Calculated properties

AsNTeO<sub>7</sub> in C2, No. 5 by r2SCAN+D4 => density 4.16 g/cc, formation energy ΔE<sub>cp</sub> relative to the most competing phases 83 meV/atom
HgLi<sub>2</sub> in P6/mmm, No. 191 by r2SCAN => enthalpy of formation -0.3 eV per atom
AgYSe<sub>2</sub> in P-42<sub>1</sub>m, No. 113 by HSE06 => calculated E<sub>g</sub>^dir 1.83 eV
matlockite-type PbIF by HSE06 => V/N 29 Å^3/atom; vs experiment: volume 26.33 Å³/atom (293 K, diffraction)